First-principles data

We ran GFN1-xTB (tight binding) on 2H-GaP (uniaxial [0001] strain of -1.6%) and found that its volume is 22.3 Å3/atom. Experiment gives unstrained GaP (F-43m) a volume of 20.24 Å³/atom (diffraction).

When GeO8SiSn2 (No. 10) (ε_biax = +0.75% in the (001) plane) is calculated with PBE, the unit-cell parameter a is 4.627 Å, the cell length b is 3.053 Å, the length of lattice vector c is 9.124 Å, the mass per unit volume is 6.007 g/cm3, the nearest-neighbor distance averaged over all atoms is 1.904 Å and the shortest Si–X distance (X in the first shell) is 1.767 Å.

We ran PET-OMat-S (machine-learned potential) on 15R-ZnS (R3m) (-3.6% uniaxial strain along [11-20]) and found that its ΔE vs. the undeformed cell is 7.842 meV per atom and its σ (uniaxial, tension positive) is -3.480 GPa.

When AlC2W3 (No. 194) is calculated with LAK, the N(E) within ~0.4 eV of E_F is 0.647 states/eV per atom.

We ran LDA on Cr3MnSe4 (No. 10) (remark: not the ground state) and found that its volume is 16.5 Å3/atom.

We ran MACE-MPA-0 (machine-learned potential) on Cu2Zn3O5 (R3m) and found that its bulk modulus B_0 is 127 GPa.

When CsCl-type CoSi (Pm-3m) is calculated with PBEsol, the N(E) within ~0.2 eV of E_F is 0.917 states/eV per atom, the average electron speed at the Fermi level is 2.605 10⁵ m/s, the near-E_F spin polarization is -49.46 % and the maximum local spin moment is 0.427 Bohr magnetons.

When Ge5Si7 (No. 156) (+2% axial strain along [1-100] at fixed cross-section) is calculated with GFN1-xTB (tight binding), the ΔE vs. the undeformed cell is 3.788 meV per atom and the σ (uniaxial, tension positive) is 2.590 GPa.